DFT results

orthorhombic Rh<sub>2</sub>Sb (#62), (100) surface, t<sub>film</sub> = 5.7 Å; PBEsol+DMFT; theoretical band gap 0.00 eV
tetragonal Zn<sub>2</sub>SiO<sub>4</sub> (zinc silicate) (#121); MACE-MPA-0 (machine-learned potential); elastic constant C44 54.95 GPa; Poisson's ratio (Hill average) 0.335; longitudinal speed of sound in a polycrystal 6.026 km/s; transverse speed of sound in a polycrystal 3.000 km/s; elastic Debye temperature 427.5 K [experimental value: Zn2SiO4 (willemite, R-3): Debye temperature 815 K (298 K, calorimetric, effective value from room-temperature heat capacity)]
cubic Mn<sub>3</sub>ZnC (#221), Ga replacing Zn (GaZn), 1 in every 7 substituted; GGA-PBEsol; density of states within about 0.4 eV of the Fermi level 0.926 states/eV per atom; spin polarisation near the Fermi level -22.88 %; net spin moment of the cell 35.81 μB; largest spin moment on one atom 1.736 μB
Cu2HgSnTe4 (I-42m), Pb substituting for Sn, 1 in 4; r²SCAN; lattice constant a 6.274 Å; lattice constant c 12.40 Å; mean distance from the doped site to its 4 nearest neighbours 2.913 Å; change in volume per atom 0.703 %
IrCo14Pt (P4/mmm); GGA-PBEsol; density of states within about 0.4 eV of the Fermi level 1.240 states/eV per atom; spin polarisation near the Fermi level -44.45 %; largest spin moment on one atom 1.727 μB
orthorhombic ordered Cd<sub>0.4</sub>Hg<sub>0.6</sub>S<sub>0.6</sub>Se<sub>0.4</sub> (#44), neutral Li interstitial (Li<sub>i</sub>), 30-atom simulation cell, with respect to the elemental phases; HSE (remark: doubtful: it includes the strain energy of another functional's geometry); formation energy -0.59 eV
monoclinic LiYbW<sub>2</sub>O<sub>8</sub> (#13), N replacing O (NO) (site 1 of 4), 1 in every 32 substituted; r²SCAN (remark: doubtful: it includes the strain energy of another functional's geometry); substitution energy 5.82 eV
monoclinic Hf<sub>2</sub>Zr<sub>2</sub>FeNiAs<sub>2</sub> (#6); LDA; density of states within about 0.4 eV of the Fermi level 0.768 states/eV per atom
tetragonal Zr<sub>2</sub>Nb (#129), neutral vacant Zr site (VZr) (13-fold site), 24-atom simulation cell, Nb-rich chemical potentials; HSE (remark: doubtful: it includes the strain energy of another functional's geometry); formation energy 2.86 eV
cubic RhSn<sub>2</sub> (#225), (311) surface, t<sub>film</sub> = 11.4 Å; vdW-DF3-opt1; work function 4.73 eV
Fr2CuF6 (Fm-3m); r2SCAN+rVV10 (remark: doubtful: the cells may differ in a second way, such as a distortion that only some of them made, so their differences needn't come from the stated change); density of states within about 0.4 eV of the Fermi level 0.312 states/eV per atom
tetragonal NbAu<sub>6</sub>Ni (#123); GGA-PBEsol; magnetic moment 0.00 μB/atom
monoclinic Ag<sub>7</sub>Cu<sub>2</sub>In<sub>3</sub> (#6), Cd replacing In (CdIn) (12-fold site), 1 in every 9 substituted; vdW-DF2; density of states within about 0.4 eV of the Fermi level 0.296 states/eV per atom
Ti4TaAl5 (P4/mmm), (110) surface, 7.9 Å film; HISS; density of states within about 0.2 eV of the Fermi level 0.607 states/eV per atom
hexagonal Nb<sub>4</sub>NiInC<sub>2</sub> (#187), (11-20) surface, t<sub>film</sub> = 4.7 Å; r²SCAN; mean distance to the nearest neighbour 2.262 Å; distance between the film's outermost nuclei 3.406 Å; shortest distance between two atoms 2.085 Å
monoclinic Sc<sub>6</sub>PTe<sub>3</sub>Se<sub>2</sub> (#12), neutral vacant Te site (VTe) (site 1 of 2), 36-atom simulation cell; HSE; density of states within about 0.4 eV of the Fermi level 0.378 states/eV per atom
tetragonal RuPtNi<sub>2</sub>Al<sub>2</sub> (#99), (110) surface, t<sub>film</sub> = 9.9 Å; LDA; density of states within about 0.2 eV of the Fermi level 0.886 states/eV per atom
Al2O3 (C2/c); r²SCAN; volume 11.6 Å³/atom [experimental value: Al2O3 (R-3c): volume 8.53 Å³/atom (diffraction)]
tetragonal PdAg<sub>8</sub> (#139), (100) surface, t<sub>film</sub> = 8.6 Å; r²SCAN; work function 4.12 eV
trigonal CaZn<sub>7</sub>O<sub>8</sub> (#156), S replacing O (SO) (site 1 of 4), with 6.25% sulfur; r²SCAN; theoretical widest gap near the Fermi level 1.334 eV; theoretical gap between filled and empty levels 1.334 eV
tetragonal MnS (manganese(II) sulfide) (#119), In replacing Mn (InMn), 1 in every 16 substituted; PBEsol+DMFT; largest lasting moment of a d shell in the paramagnet 4.759 μB; largest instantaneous moment of a d shell 4.784 μB
MnFeSn4 (I422), (100) surface, 12.9 Å film; PBEsol+DMFT; largest lasting moment of a d shell in the paramagnet 3.289 μB; largest instantaneous moment of a d shell 3.473 μB
triclinic Hf<sub>5</sub>Nb<sub>4</sub>C<sub>6</sub> (#1); rev-vdW-DF2; density of states within about 0.4 eV of the Fermi level 0.389 states/eV per atom
trigonal Ir<sub>3</sub>Si<sub>2</sub> (#164); r2SCAN+SOC; density of states within about 0.2 eV of the Fermi level 0.191 states/eV per atom
cubic Ni<sub>7</sub>Sn (#225), Co replacing Ni (CoNi) (next to 12 Ni), 1 in every 28 substituted; r²SCAN; density of states within about 0.4 eV of the Fermi level 0.964 states/eV per atom; spin polarisation near the Fermi level -62.72 %; net spin moment of the cell 16.04 μB; largest spin moment on one atom 2.205 μB
Heusler MnCo<sub>2</sub>Si; GGA-PBEsol (remark: doubtful: the average over energy may be far from the value at the Fermi level itself, and can even change the other way); spin polarisation near the Fermi level 64.57 %
orthorhombic calcium zirconate, Cd replacing Zr (CdZr), 1 in every 8 substituted; GGA-PBEsol (remark: doubtful); substitution energy 10.61 eV
CaAuBiSe3 (P21/m), (010) surface, 4.0 Å film; HLE17; ionization potential 6.43 eV
trigonal VCl<sub>3</sub> (vanadium(III) chloride) (#162); HSE06+D3; magnetic moment 0.50 μB/atom
A15 Mo3Pt (Pm-3n), As substituting for Pt, 25% As; GGA-PBEsol; density of states within about 0.4 eV of the Fermi level 0.786 states/eV per atom
tetragonal BaIr<sub>2</sub>B<sub>2</sub> (#139), neutral vacant B site (VB), 25-atom simulation cell; r2SCAN+rVV10; density of states within about 0.4 eV of the Fermi level 0.371 states/eV per atom
K4AuBr2Cl (P2/m); r²SCAN; bulk modulus 16 GPa